| Compound | Space group | Case | experimental value | Method | Remark | Result |
|---|---|---|---|---|---|---|
| Tl3SbBr6 | Fm-3m | on the lattice of Cs3SbBr6 | - | HSE06@PBE | - | calculated bandgap energy 2.16 eV |
| Cs2SrSnGeSe4 | Cm | - | - | mBEEF | doubtful | direction-averaged hole mass m_h (harmonic mean) 0.597 m0 |
| intermetallic YAgGa | C2/m | - | - | r2SCAN | - | V/N 21.0 Å3/atom |
| Sr4BaS5 (strontium barium sulfide) | I4/m | - | - | r2SCAN | doubtful | electron effective mass 0.43 m0 |
| AgMnTiS4 (silver manganese titanium sulfide) | Imma | - | - | HSE06 | - | calculated bandgap energy 0.00 eV |
| intermetallic Rh7Ag | Fm-3m | - | - | LDA+SOC | - | bulk modulus 288 GPa |
| AuI (gold iodide) | Cmcm | - | AuI (P42/ncm): volume 32.48 Å³/atom (diffraction) | PET-OMAD-S+D3(BJ) (machine-learned potential) | - | V/N 28.9 Å3/atom |
| Ru6Al5Si | Cmmm | - | - | r2SCAN | - | calculated bandgap energy 0.00 eV |
| Hf2V6SiGe3 | C2 | - | - | MACE-MPA-0 (machine-learned potential) | - | V/N 15.4 Å3/atom |
| Mg2Zn3Se3Te2 | R3m | - | - | SevenNet-0 (machine-learned potential) | - | bulk modulus 46 GPa |
| Pb3Hg2ZnTe6 (lead mercury zinc telluride) | Cm | - | - | TM | doubtful: it includes the strain energy of another functional's geometry | ΔH_f -0.16 eV per atom |
| AlIn2N2P | Imm2 | - | - | PBEsol | - | VRH shear modulus G 51.75 GPa; polycrystalline Young's modulus (Hill) 135.3 GPa; VRH Poisson's ratio 0.307; estimated Vickers hardness (empirical correlation) 7.815 GPa; longitudinal acoustic velocity (polycrystalline average) 5.933 km s⁻¹; speed of sound (shear waves, polycrystal) 3.130 km s⁻¹ |
| intermetallic Pd2Cd | P63/mmc | - | - | PET-OMat-S (machine-learned potential) | without LO-TO splitting | highest phonon wavenumber at q = 0 (without LO–TO splitting) 189 cm-1 |
| BaScAlO4 | Imma | - | - | r2SCAN | - | V/N 13.6 Å3/atom |
| IrPd5Si3 (iridium palladium silicide) | I-4m2 | - | - | r2SCAN | - | elastic tensor component C33 308.1 GPa; elastic tensor component C44 48.99 GPa; VRH Poisson's ratio 0.358; longitudinal acoustic velocity (polycrystalline average) 5.231 km s⁻¹; speed of sound (shear waves, polycrystal) 2.463 km s⁻¹; θ_D from elastic constants 333.6 K |
| CaPt3B (calcium platinum boride) | P4mm | - | - | r2SCAN | - | DOS near E_F (about ±0.2 eV) 0.319 states/eV per atom |
| LiAgIn2Se4 (lithium silver indium selenide) | I-4 | (100) biaxial strain, ε_∥ = +2%, ε_⊥ = 0 | - | HSE06 | - | average nearest-neighbour interatomic distance 2.631 angstrom; shortest In nearest-neighbour distance 2.618 angstrom; longest In–neighbour distance in the first coordination sphere 2.622 angstrom |
| Ta3Cr2 | I4/mmm | - | - | SevenNet-l3i5 (machine-learned potential) | - | V/N 15.6 Å3/atom |
| InSbTe2 | Fd-3m | - | - | PBEsol | - | ΔH_f -0.17 eV per atom |
| Sc3Ti2N4 | R-3m | - | - | PET-OMAD-S (machine-learned potential) | - | bulk modulus 168 GPa |
| rock-salt GaTe | - | uniaxial strain ∥ [001]: +0.75% | unstrained GaTe (C2/m): volume 29.94 Å³/atom (diffraction) | r2SCAN | - | V/N 25.2 Å3/atom |
| CoPtPd2 | Pmmm | - | - | HSE06 | - | V/N 14.6 Å3/atom |
| SnHgZn2S4 (tin mercury zinc sulfide) | I-42m | (001) in-plane biaxial strain of -3% | - | HSE06 | - | lattice parameter a 5.532 angstrom; cell length c 12.46 angstrom; crystal density 5.038 g/cc; average nearest-neighbour interatomic distance 2.435 angstrom; shortest Zn nearest-neighbour distance 2.360 angstrom; longest Zn–neighbour distance in the first coordination sphere 2.360 angstrom |
| intermetallic Sc6Ru4FeCo | P4/mmm | - | - | r2SCAN | - | net spin moment 0.21 μB/atom |